Calculated properties

orthorhombic B<sub>3</sub>Co<sub>6</sub>GeHf<sub>3</sub>Si<sub>2</sub> (Fmm2, no. 42), -2.25% biaxial strain in the (001) plane / LDA+SOC / electronic DOS in a window of about ±0.4 eV centered on the Fermi energy: 0.526 states/eV per atom / strain-induced change in total energy: 15.54 meV atom⁻¹ / average in-plane stress (tensile positive): -10.23 GPa
orthorhombic MgN<sub>5</sub>Zr<sub>4</sub> (Immm, no. 71) / r²SCAN / volume: 12 Å³/atom
cubic Ag<sub>7</sub>Ge (Fm-3m, no. 225) / TPSS / electronic DOS in a window of about ±0.2 eV centered on the Fermi energy: 0.276 states/eV per atom
hexagonal CFKO<sub>3</sub>Sr (P-6m2, no. 187), -1% biaxial strain in the (0001) plane / GGA-PBEsol / volume: 16 Å³/atom [experiment: unstrained CFKO3Sr (P-6m2): volume 16.07 Å³/atom (293 K, diffraction)]
monoclinic AgCdCsS<sub>2</sub> (P2/c, no. 13) / OFR2 / electron band mass: 0.36 m0
trigonal La<sub>3</sub>Lu<sub>2</sub>O<sub>9</sub>Y (P3m1, no. 156), +1% uniaxial strain along [0001] / HSE / lattice parameter a: 3.764 Å / lattice constant c: 18.05 Å / volumetric mass density: 7.496 g/cm³ / average nearest-neighbour interatomic distance: 2.323 Å / distance from lutetium to the closest atom in its first coordination shell: 2.189 Å / maximum distance from Lu to its first-shell neighbors: 2.227 Å
monoclinic Hf<sub>5</sub>Ir (C2/m, no. 12) / PET-MAD-S 1.6 (machine-learned potential) / Hill-averaged shear modulus G<sub>H</sub>: 50.57 GPa / Hill-averaged Young's modulus: 131.4 GPa / Voigt-Reuss-Hill Poisson ratio ν<sub>VRH</sub>: 0.299 / polycrystalline P-wave velocity: 3.463 km/s / transverse wave speed c<sub>T</sub> in a polycrystalline solid: 1.854 km/s / elastic Debye temperature θ<sub>D</sub>: 225.6 K
triclinic C<sub>5</sub>H<sub>4</sub>N<sub>2</sub>O<sub>3</sub>Te<sub>2</sub> (P-1, no. 2) / HSE06+D3 (remark: doubtful) / m<sub>h</sub>* (harmonic average over directions): 2.641 m0
hexagonal hafnium diboride, +2% uniaxial strain along [1-100] / MACE-MPA-0 (machine-learned potential) / strain-induced change in total energy: 6.126 meV atom⁻¹ / axial stress under uniaxial loading (tensile positive): 9.789 GPa
monoclinic CdMgPb<sub>2</sub>Sn<sub>2</sub>Te<sub>6</sub> (C2, no. 5) / PET-OMAD-S (machine-learned potential) / E<sub>form</sub>: -0.4 eV per atom
orthorhombic Co<sub>5</sub>Cu (Cmmm, no. 65), +2.25% biaxial strain in the (100) plane / r²SCAN / lattice parameter a: 3.512 Å / lattice constant b: 10.28 Å / lattice constant c: 3.698 Å / volumetric mass density: 8.907 g/cm³ / average nearest-neighbour interatomic distance: 2.438 Å / distance from cobalt to the closest atom in its first coordination shell: 2.400 Å
cubic InMnPd<sub>2</sub> (Fm-3m, no. 225), +1% biaxial strain in the (001) plane / SevenNet-l3i5 (machine-learned potential) / strain-induced change in total energy: -0.251 meV atom⁻¹ / average in-plane stress (tensile positive): -0.228 GPa
monoclinic Ir<sub>10</sub>NbV (C2/m, no. 12) / r²SCAN / average of the 12 shortest interatomic distances from the V site: 2.700 Å
tetragonal In<sub>2</sub>PdRh (P4/mmm, no. 123), started as P4/mmm (form 2) / GGA-PBEsol / incompressibility: 155 GPa
Sn5Pb4Si3 (P3m1), +3% biaxial strain in the (11-20) plane / HSE / electronic DOS in a window of about ±0.4 eV centered on the Fermi energy: 0.170 states/eV per atom
tetragonal N<sub>2</sub>PY<sub>2</sub> (I4/mmm, no. 139) / BEEF-vdW / electronic DOS in a window of about ±0.2 eV centered on the Fermi energy: 0.472 states/eV per atom
tetragonal CSi<sub>7</sub> (P-4m2, no. 115), -1.5% uniaxial strain along [110] / r²SCAN / volume: 17 Å³/atom
rhombohedral Co<sub>3</sub>GaTi<sub>2</sub> (R-3m, no. 166) / SevenNet-l3i5 (machine-learned potential) / incompressibility: 176 GPa
D022 vanadium trialuminide / MS-B86bl / electronic DOS in a window of about ±0.2 eV centered on the Fermi energy: 0.215 states/eV per atom / mean carrier speed at the Fermi energy: 1.963 10⁵ m/s
tetragonal AuCo<sub>2</sub>CuPt<sub>4</sub> (P4mm, no. 99) / GGA-PBEsol / lowest zone-center optical phonon frequency (negative if imaginary): 45.97 1/cm
orthorhombic Ag<sub>3</sub>AlLa<sub>2</sub> (Fmmm, no. 69) / GGA-PBEsol / lowest zone-center optical phonon frequency (negative if imaginary): -53.44 1/cm
tetragonal CaF<sub>4</sub>Sr (P4/mmm, no. 123), -1% biaxial strain in the (001) plane / r²SCAN / electron band mass: 0.58 m0
triclinic Ag<sub>4</sub>GeS<sub>6</sub>Si (P1, no. 1), -1% uniaxial strain along [100] / r²SCAN (remark: doubtful) / m<sub>h</sub>* (harmonic average over directions): 1.526 m0
Mn6O (P-31m), -2.25% uniaxial strain along [11-20] / vdW-DF3-opt1 / electronic DOS in a window of about ±0.2 eV centered on the Fermi energy: 1.141 states/eV per atom